First-principles data

PET-MAD-S 1.6 (machine-learned potential) run on O3-LiCoO2, at 1.5 GPa finished: isotropic average of the lattice thermal conductivity tensor at 300 K = 26.93 W m⁻¹ K⁻¹, in-plane (⊥ c) lattice thermal conductivity at 300 K = 36.41 W m⁻¹ K⁻¹, κ_L,c(300 K) = 7.968 W m⁻¹ K⁻¹, average κ_L at 300 K (isotopically pure) = 27.44 W m⁻¹ K⁻¹ [measured: LiCoO2 (R-3m) at ambient pressure: thermal conductivity = 4 W/(m K) (polycrystal, 280 K, steady-state)]
PET-OMat-S (machine-learned potential) run on cubic ZnSe, ε_[001] = -1%, uniaxial finished: isotropic average of the lattice thermal conductivity tensor at 300 K = 15.74 W m⁻¹ K⁻¹, in-plane (⊥ c) lattice thermal conductivity at 300 K = 15.68 W m⁻¹ K⁻¹, κ_L,c(300 K) = 15.86 W m⁻¹ K⁻¹, average κ_L at 300 K (isotopically pure) = 16.56 W m⁻¹ K⁻¹ [measured: unstrained ZnSe (F-43m): thermal conductivity = 19 W/(m K) (300 K), thermal conductivity = 18 W/(m K) (polycrystal, CVD)]
PET-OMat-S (machine-learned potential) run on GaAl3Sb4 (space group P3m1) finished: isotropic average of the lattice thermal conductivity tensor at 300 K = 22.11 W m⁻¹ K⁻¹, in-plane (⊥ c) lattice thermal conductivity at 300 K = 23.57 W m⁻¹ K⁻¹, κ_L,c(300 K) = 19.20 W m⁻¹ K⁻¹, average κ_L at 300 K (isotopically pure) = 22.43 W m⁻¹ K⁻¹
PET-MAD-S 1.6 (machine-learned potential) run on rock-salt CaSe (space group Fm-3m), ε_biax = -1% in the (001) plane finished: isotropic average of the lattice thermal conductivity tensor at 300 K = 15.76 W m⁻¹ K⁻¹, in-plane (⊥ c) lattice thermal conductivity at 300 K = 16.60 W m⁻¹ K⁻¹, κ_L,c(300 K) = 14.09 W m⁻¹ K⁻¹, average κ_L at 300 K (isotopically pure) = 17.09 W m⁻¹ K⁻¹
PET-OMat-S (machine-learned potential) run on Li3As (space group P63/mmc), +3% uniaxial strain along [0001] finished: isotropic average of the lattice thermal conductivity tensor at 300 K = 2.511 W m⁻¹ K⁻¹, in-plane (⊥ c) lattice thermal conductivity at 300 K = 2.619 W m⁻¹ K⁻¹, κ_L,c(300 K) = 2.295 W m⁻¹ K⁻¹, average κ_L at 300 K (isotopically pure) = 2.518 W m⁻¹ K⁻¹
PET-OMAD-S (machine-learned potential) run on cubic ZnS finished: isotropic average of the lattice thermal conductivity tensor at 300 K = 43.66 W m⁻¹ K⁻¹, average κ_L at 300 K (isotopically pure) = 51.11 W m⁻¹ K⁻¹ [measured: thermal conductivity = 27 W/(m K) (m-ZnS grade)]
DFT (PBEsol) run on zinc-blende ZnO, at 8 GPa finished: isotropic average of the lattice thermal conductivity tensor at 300 K = 42.54 W m⁻¹ K⁻¹, average κ_L at 300 K (isotopically pure) = 47.83 W m⁻¹ K⁻¹ [measured: ZnO (wurtzite, P63mc) at ambient pressure: thermal conductivity = 0.54 W/(cm K) (300 K)]
PET-MAD-S 1.6 (machine-learned potential) run on KLaTe2 (space group R-3m) finished: isotropic average of the lattice thermal conductivity tensor at 300 K = 2.396 W m⁻¹ K⁻¹, in-plane (⊥ c) lattice thermal conductivity at 300 K = 2.875 W m⁻¹ K⁻¹, κ_L,c(300 K) = 1.436 W m⁻¹ K⁻¹, average κ_L at 300 K (isotopically pure) = 2.433 W m⁻¹ K⁻¹